Simulation summary

Crystal  Symmetry  System  lab value  Theory  Volume [Å³ per atom]
WNb2 intermetallic  P-1, no. 2  -  -  HISS  17.0
ordered Sn0.125Ge0.125Si0.75  Cm, no. 8  -  -  MACE-MPA-0 (machine-learned potential)  22.5
Ca6SnPbNF  F-43m, no. 216  -  -  B3LYP  24.2
Cd2SnSiSb4  I-4, no. 82  -  -  DFT-HSE06  32.5
Co4Ti3Ni intermetallic  Im-3m, no. 229  -  -  r2SCAN+rVV10  12.3
α-B  R-3m  +1.5% uniaxial strain along [11-20]  unstrained B (R-3m): volume 7.32 Å³/atom (diffraction)  DFT-PBEsol  7.2
TiPd7 intermetallic  I4/mmm, no. 139  -  -  DFT-PBEsol  14.5
BaCaBiF (barium calcium bismuth fluoride)  P4/nmm, no. 129  -  -  DFT-r2SCAN  30.6
ordered Zr0.5Ti0.5As  R-3m, no. 166  -  -  PET-OMat-S (machine-learned potential)  19.0
Cu2PbSTeSe  P21  -  -  DFT-r2SCAN  25.2
Lu2HfO5 (lutetium hafnium oxide)  C2/c, no. 15  -  -  SevenNet-0 (machine-learned potential)  13.7
NiAs-type scandium monotelluride  P63/mmc, no. 194  -  -  DFT-PBEsol  24.6